DFT results

Task: estimate the PBEsol result for F on the O site (next to 3 Nb) in zeta-niobium pentoxide (on 1 of 20 sublattice sites).
Answer: cell length a 12.93 Å, cell parameter along the b axis 4.888 Å, unit-cell parameter c 5.528 Å, average distance from the dopant site to its 3 nearest neighbors 2.230 Å and volumetric strain based on volume per atom 1.096 %

Task: estimate the PBE result for beta-SrSi2 in I41/amd.
Answer: cell length a 4.461 Å, unit-cell parameter c 13.82 Å, D_calc 3.471 g/cm³, average distance from each atom to its closest neighbor 2.623 Å and min. internuclear distance 2.336 Å
Experiment gives it a = 4.438, c = 13.83 Å (α-ThSi2 type, high-pressure high-temperature synthesised form, X-ray diffraction) and a density of 3.51 g/cm³ (α-ThSi2 type, high-pressure high-temperature synthesised form, X-ray diffraction).

Task: estimate the PBEsol result for monoclinic Mg2SnGeN4 in Pc.
Answer: cell length a 5.330 Å, cell parameter along the b axis 5.713 Å, unit-cell parameter c 8.582 Å, D_calc 4.791 g/cm³, average distance from each atom to its closest neighbor 1.942 Å and β (conventional cell) 128.3 °

Q: What does PBE give for D0c Pt3Al?
A: The cell length a is 5.507 Å and the unit-cell parameter c is 7.951 Å.

Q: What does r²SCAN give for orthorhombic tantalum pentoxide in Pmmn?
A: The cell length a is 3.844 Å, the cell parameter along the b axis is 13.04 Å, the unit-cell parameter c is 3.873 Å, the D_calc is 7.558 g/cm³, the average distance from each atom to its closest neighbor is 1.917 Å and the min. internuclear distance is 1.883 Å.
Experiment gives Ta2O5 (rhombic) a density of 8.2 g/cm³.

Task: estimate the PBE+D3(BJ) result for C on the Ga site (site 2 of 4) in trigonal Ga4Se3S in P3m1 (on 1 of 16 sublattice sites).
Answer: cell length a 3.718 Å, unit-cell parameter c 15.66 Å, average distance from the dopant site to its 4 nearest neighbors 2.111 Å and volumetric strain based on volume per atom -2.277 %

Q: What does PBEsol give for F on the O site (site 3 of 3) in rhombohedral Mg4ZnO5 in R-3m (on 1 of 20 sublattice sites)?
A: The cell length a is 3.001 Å, the unit-cell parameter c is 36.95 Å, the average distance from the dopant site to its 6 nearest neighbors is 2.237 Å and the volumetric strain based on volume per atom is 2.013 %.

Q: What does PBE give for In on the Sn site in kesterite CZTS (on 1 of 4 sublattice sites)?
A: The cell length a is 5.455 Å, the unit-cell parameter c is 10.99 Å, the average distance from the dopant site to its 4 nearest neighbors is 2.495 Å and the volumetric strain based on volume per atom is -0.083 %.

Task: estimate the r²SCAN result for tetragonal BaZnSbF in P4/nmm.
Answer: cell length a 4.479 Å and unit-cell parameter c 9.621 Å
Experiment gives it a = 4.438, c = 9.779 Å (293 K, diffraction).

Q: What does PBE give for tetragonal IrPtO4 in P-421m?
A: The cell length a is 4.572 Å and the unit-cell parameter c is 6.392 Å.

Task: estimate the PBE result for a two-dimensional (2D) nanosheet of tantalum diselenide.
Answer: cell length a 3.472 Å and height difference Δz between the highest and lowest atoms 3.355 Å

Q: What does PBEsol give for Ge on the Sb site in rhombohedral Hf3W3Sb2 in R32 (12.5% Ge doping)?
A: The cell length a is 7.404 Å, the unit-cell parameter c is 9.128 Å, the average distance from the dopant site to its 12 nearest neighbors is 2.886 Å and the volumetric strain based on volume per atom is -0.796 %.

Q: What does PBEsol give for Ge6SiC in P3m1?
A: The cell length a is 3.803 Å and the unit-cell parameter c is 12.56 Å.

Q: What does r²SCAN give for In on the Cd site in tetragonal Y2CdS4 in I41/amd (on 1 of 4 sublattice sites)?
A: The cell length a is 7.967 Å, the unit-cell parameter c is 11.24 Å, the average distance from the dopant site to its 4 nearest neighbors is 2.583 Å and the volumetric strain based on volume per atom is 0.264 %.

Q: What does rev-vdW-DF2 give for I on the S site (site 4 of 4) in orthorhombic WMo3S8 in Pmm2 (on 1 of 16 sublattice sites)?
A: The cell length a is 3.184 Å, the cell parameter along the b axis is 12.64 Å, the unit-cell parameter c is 5.514 Å, the average distance from the dopant site to its 3 nearest neighbors is 2.804 Å and the volumetric strain based on volume per atom is 3.436 %.

Task: estimate the PBEsol result for rhombohedral LiAgTa2O6 in R3.
Answer: cell length a 5.344 Å and unit-cell parameter c 13.85 Å